Crystal; Symmetry; System; Functional; Remark; Result; experiment
Te; Pm-3m; +2% biaxial strain in the (001) plane; DFT (LDA); -; calculated energy band gap 0.00 eV; unstrained Te (helical chains): band gap 0.33 eV
TaW2Ge3Si3; I4mm, no. 107; -; MS2; doubtful: it includes the strain energy of another functional's geometry; E_form -0.16 eV per atom; -
CsRbSnF6; P3m1, no. 156; -; PET-MAD-S 1.6 (machine-learned potential); -; lowest zone-center optical phonon frequency (negative if imaginary) 55.27 cm^-1; -
HS; P41212, no. 92; -; DFT (LDA); -; E_form -0.21 eV per atom; -
InAl2P3; Pmm2; -3.6% biaxial strain in the (010) plane; MACE-MPA-0 (machine-learned potential); -; "total energy per atom referenced to zero strain 30.45 meV atom⁻¹; mean in-plane normal stress in the tension-positive convention -5.944 GPa"; -
willemite-II Si3N4; I-43d; at 8 GPa; MS2; -; calculated direct band gap 4.774 eV; Si3N4 (c (cubic), Fd-3m) at ambient pressure: band gap 4.8 eV
GaAlAs2; P3m1, no. 156; -; DFT (LDA); -; mean atomic volume 22.3 Å³/atom; -
In3B5N8; P3m1, no. 156; -; PBE+D3(BJ); -; near-Fermi-level density of states (DOS, window half-width ≈ 0.4 eV) 0.263 states/eV per atom; -
PtIn2; Fm-3m; at 1 GPa; DFT-PBEsol; -; mean atomic volume 21.4 Å³/atom; PtIn2 (Fm-3m) at ambient pressure: volume 21.48 Å³/atom (diffraction)
AlSbO4; P3121, no. 152; at 1.5 GPa; HSE06@PBE; -; calculated direct band gap 4.465 eV; -
MnCoNiGe; F-43m; -; rVV10; -; "near-Fermi-level density of states (DOS, window half-width ≈ 0.2 eV) 0.964 states/eV per atom; Fermi-surface average of vF 2.805 10⁵ m/s; spin polarization P close to the Fermi level -45.92 %; maximum local spin moment 3.254 μ_B"; -
In5PAs2Sb2; R3m, no. 160; -1% isotropic strain within the (0001) plane; MACE-MPA-0 (machine-learned potential); -; "total energy per atom referenced to zero strain 1.824 meV atom⁻¹; mean in-plane normal stress in the tension-positive convention -0.935 GPa"; -
CaPdBr6; R-3, no. 148; -; DFT-PBE; -; "hole effective mass mh* harmonically averaged over directions 2.938 m_0; Hill shear modulus 8.95 GPa; Hill-averaged Young's modulus 23.36 GPa; elastic stiffness coefficient c11 28.49 GPa; elastic stiffness coefficient c12 9.46 GPa"; -
Mo2Co3Ni3; P4mm; -; SevenNet-0 (machine-learned potential); -; "elastic stiffness coefficient c44 98.67 GPa; Poisson's ratio (Voigt–Reuss–Hill average) 0.363; longitudinal sound velocity vl (polycrystalline) 6.030 km s⁻¹; vt (polycrystal) 2.796 km s⁻¹; θD from the mean sound velocity 411.9 K"; -
GaAlNAs; P3m1, no. 156; [11-20] axis strained by +2.4%, remaining dimensions unchanged; RPBE; -; calculated energy band gap 0.00 eV; -
hexagonal close-packed Al; -; -; vdW-DF; without LO-TO splitting; highest Γ-point phonon frequency 280 cm^-1; -
La2Co3; Cmce; +1% biaxial strain in the (001) plane; DFT-PBE; -; mean atomic volume 19.2 Å³/atom; unstrained La2Co3 (Cmce): volume 19.59 Å³/atom (diffraction)
CdZn2S3; P3m1, no. 156; under uniaxial strain of -1.2% in the [1-100] direction; HSE06@PBE; -; calculated direct band gap 2.407 eV; -
HfZrN2; P4/mmm, no. 123; +1.6% isotropic strain within the (001) plane; LAK; -; "near-Fermi-level density of states (DOS, window half-width ≈ 0.2 eV) 0.307 states/eV per atom; Fermi-surface average of vF 10.20 10⁵ m/s"; -
Ir2B3; C2/m, no. 12; [001] axis strained by +1.5%, remaining dimensions unchanged; DFT (r2SCAN); -; "nearest-neighbor distance averaged over all atoms 2.012 Å; shortest center-to-vertex distance in the B coordination polyhedron 1.801 Å; maximum distance from B to its first-shell neighbors 2.263 Å"; -
BeGa2O4; P21/m, no. 11; +3.6% isotropic strain within the (001) plane; GFN1-xTB (tight binding); -; lowest zone-center optical phonon frequency (negative if imaginary) 80.37 cm^-1; -
IrCuAl2; P4/mmm, no. 123; -; DFT-PBE; -; lowest zone-center optical phonon frequency (negative if imaginary) 97.88 cm^-1; -
TiAlC2; P4/mmm, no. 123; -; WC; -; calculated energy band gap 0.00 eV; -
Pt3S2Se4; P-3m1, no. 164; under uniaxial strain of +0.75% in the [11-20] direction; PBE+D3(BJ); doubtful; near-Fermi-level density of states (DOS, window half-width ≈ 0.2 eV) 0.180 states/eV per atom; -
NaFeO2; R-3m; +1.6% uniaxial strain along [0001], other dimensions held; DFT (r2SCAN); -; maximum local spin moment 3.856 μ_B; unstrained NaFeO2 (β, Pna21): ordered moment 4.2 μB (for Fe, 290 K)
FeMoSi2; P21, no. 4; [010], [100] shear strain component = +4.5%; DFT-PBEsol; -; net magnetic moment μ 0.05 μB/atom; -
TiO2; P3121; +0.5% uniaxial strain along [11-20]; GFN1-xTB (tight binding); doubtful; hole effective mass mh* harmonically averaged over directions 2.616 m_0; unstrained TiO2 (anatase, I41/amd): hole mass 0.8 m_e
ScBi2InO6; R-3, no. 148; -; DFT-PBEsol; -; "density ρ 7.834 g/cm^3; nearest-neighbor distance averaged over all atoms 2.171 Å; unit-cell edge length a 5.785 Å; c-axis length 14.78 Å; ⟨d⟩ from the In site to its 6 NNs 2.174 Å"; -
ZrTi6N7; C2/m; +0.75% biaxial strain in the (001) plane; DFT-PBEsol; -; "near-Fermi-level density of states (DOS, window half-width ≈ 0.4 eV) 0.410 states/eV per atom; total energy per atom referenced to zero strain 1.966 meV atom⁻¹; mean in-plane normal stress in the tension-positive convention 4.516 GPa"; -
Mg2GeSiN4; Pc, no. 7; under uniaxial strain of -1.5% in the [010] direction; PET-OMat-S (machine-learned potential); -; mean atomic volume 11.4 Å³/atom; -
TiReTe4; P-6m2, no. 187; at 3 GPa; optB86b-vdW; -; net magnetic moment μ 0.03 μB/atom; -
Ga2Al2N3Sb; Pm, no. 6; -2.25% isotropic strain within the (001) plane; DFT (r2SCAN); -; "unit-cell edge length a 4.425 Å; b 3.119 Å; c-axis length 8.361 Å; density ρ 5.143 g/cm^3; nearest-neighbor distance averaged over all atoms 1.985 Å; shortest center-to-vertex distance in the N coordination polyhedron 1.799 Å"; -